Crystal  Symmetry  Case  measured  Method  Remark  Result
ZnCo2Ge  Fm-3m  -  a = 5.74 Å (MnCu2Al type)  DFT (PBEsol)  -  D_calc 9.378 g/cm³; average nearest-neighbor distance 2.450 Å; a-axis length 5.659 Å; average of the 8 shortest interatomic distances from the Zn site 2.450 Å
Mo₃WSSe₇  -  two-dimensional structure, -2% biaxial strain in its plane  -  LAK  -  calculated E_g (direct) 1.683 eV
ordered Hf₀.₂₅Zr₀.₇₅S₂  P4̄m2  -  -  revPBE  -  effective mass of electrons 0.20 m_e
potassium aluminum hafnium oxide KAlHf₂O₆  P4/mmm  -  -  DFT (PBEsol)  -  lowest optical phonon frequency at Γ (imaginary shown as negative) -341.8 1/cm
Fe-Co-Cu compound FeCo₂Cu  P4/mmm  -  -  DFT (r2SCAN)  -  mean density of states in a window of roughly ±0.2 eV centred on E_F 0.492 states/eV per atom; avg. Fermi velocity v_F 4.771 10⁵ m/s; spin polarisation of the electronic states near the Fermi level -46.08 %; largest local magnetic moment (spin contribution) 2.902 μ_B
FeCoNiSi6  Imm2  -  -  DFT (PBEsol)  -  V/N 12.6 Å3/atom
Ta-W-Ru compound TaW₄Ru₃  P4/mmm  -  -  DFT (PBE)  -  mean density of states in a window of roughly ±0.2 eV centred on E_F 0.929 states/eV per atom
Zr₂Hf₂CN₃  R3̄m  -  -  DFT (PBEsol)  -  ΔE_f -1.77 eV atom⁻¹
AgAsO₃  C2/c  +3.6% shear strain between [100] and [010]  -  DFT (PBE)  without LO-TO splitting  maximum zone-center phonon frequency (no LO-TO splitting) 853 1/cm
scandium indium nitride Sc₂InN₃  C2/m  C2/m order with 50% unlike pairs  -  PET-OMat-S+D3(BJ) (machine-learned potential)  -  total energy minus that of the C2/m configuration in which 44% of pairs are unlike 6.350 meV atom⁻¹
Ag-Cu-Au-Sn compound Ag₂Cu₃AuSn₂  Pm  +1% biaxial strain in the (001) plane, other dimensions held  -  CHGNet 0.3.0 (machine-learned potential)  doubtful: it relaxed to a cell whose proportions differ from the given one's by over 8%  energy difference ΔE with respect to the unstrained lattice 1.707 meV atom⁻¹; mean in-plane stress (negative in compression) 1.545 GPa
lanthanum bismuth aluminum oxide LaBiAl₂O₆  R32  -  -  PET-OMAD-S (machine-learned potential)  -  V/N 10.9 Å3/atom
Hf2SSe3  P3m1  -  -  PBE+D3(BJ)  -  a-axis length 3.689 Å; lattice parameter c 11.98 Å; D_calc 7.364 g/cm³; average nearest-neighbor distance 2.626 Å
Mn2GaAl2Pb  P4mm  on the lattice of Mn2GaAl2Ge  -  DFT (PBE)  -  average nearest-neighbor distance 2.515 Å; average of the 9 shortest interatomic distances from the Pb site 2.718 Å
W2MoO9  Cmmm  -1% uniaxial strain along [100]  -  DFT (PBE)  doubtful: the gap is so narrow that the bands may be inverted  effective mass of electrons 0.23 m_e
Al₂GaBN₄  Pmm2  -  -  vdW-DF-C09  -  V/N 11.4 Å3/atom
wurtzite zinc sulfide  -  +2.4% uniaxial strain along [11-20]  unstrained ZnS (F-43m): highest zone-centre phonon = 276.9 cm⁻¹ (inelastic neutron scattering at room temperature)  DFT (PBEsol)  without LO-TO splitting  maximum zone-center phonon frequency (no LO-TO splitting) 334 1/cm
sodium cadmium iodide Na₆CdI₈  Fm3̄m  -  -  r2SCAN+D3(BJ)  -  ΔE_f -1.53 eV atom⁻¹
barium silver tin selenide BaAg₂SnSe₄  I222  -  -  DFT-LDA  doubtful: the gap is so narrow that the bands may be crossed or inverted  calculated E_g (direct) 0.320 eV
gallium phosphate  I4̄  on the lattice of AlPO4  unstrained GaPO4 (P3121): band gap = 7.1 eV  hybrid DFT (HSE06)  -  calculated energy band gap 6.51 eV
hafnium platinum silicide HfPtSi₄  Amm2  at 4 GPa  -  BLYP  -  mean density of states in a window of roughly ±0.2 eV centred on E_F 0.458 states/eV per atom
GaCuBS₄  I4̄  -  -  PBEsol+D3  -  mean density of states in a window of roughly ±0.2 eV centred on E_F 0.493 states/eV per atom
In₃PSb₂  P3m1  -  -  PBEsol+D3(BJ)  doubtful: it includes the strain energy of another functional's geometry  ΔE_f 0.00 eV atom⁻¹
Hf3SiNb2N6  P-3m1  -  -  MACE-MPA-0 (machine-learned potential)  -  bulk modulus 247 GPa
ordered InSb₀.₈As₀.₂  R3m  -  -  SevenNet-l3i5 (machine-learned potential)  -  V/N 35.2 Å3/atom
PtPdCo4  R-3m  -  -  PET-OMat-S (machine-learned potential)  -  elastic modulus C11 289.6 GPa; elastic modulus C12 145.2 GPa; elastic modulus C13 82.68 GPa; elastic modulus C33 256.2 GPa; elastic modulus C44 -23.93 GPa
scandium yttrium aluminum nitride ScYAl₂N₄  Pm  -  -  r2SCAN+rVV10  -  calculated E_g (direct) 3.075 eV
MoWSe₃Te  -  two-dimensional structure  -  DFT (PBEsol)  doubtful  electron affinity (EA) 3.98 eV
tin titanium oxide SnTi₃O₈  P3m1  -  -  GFN1-xTB (tight binding)  -  V/N 22.5 Å3/atom
BaAlSi  P-6m2  -0.5% biaxial strain in the (0001) plane  -  DFT (r2SCAN)  -  lowest optical phonon frequency at Γ (imaginary shown as negative) 116.4 1/cm
scandium gallium aluminum nitride ScGaAl₂N₄  P4̄2m  +0.75% shear strain between [001] and [100]  -  DFT (PBEsol)  -  effective mass of electrons 0.31 m_e
Hf-Tl compound Hf₄Tl₃  P6/mmm  -  -  PET-OMat-S (machine-learned potential)  -  elastic modulus C44 57.84 GPa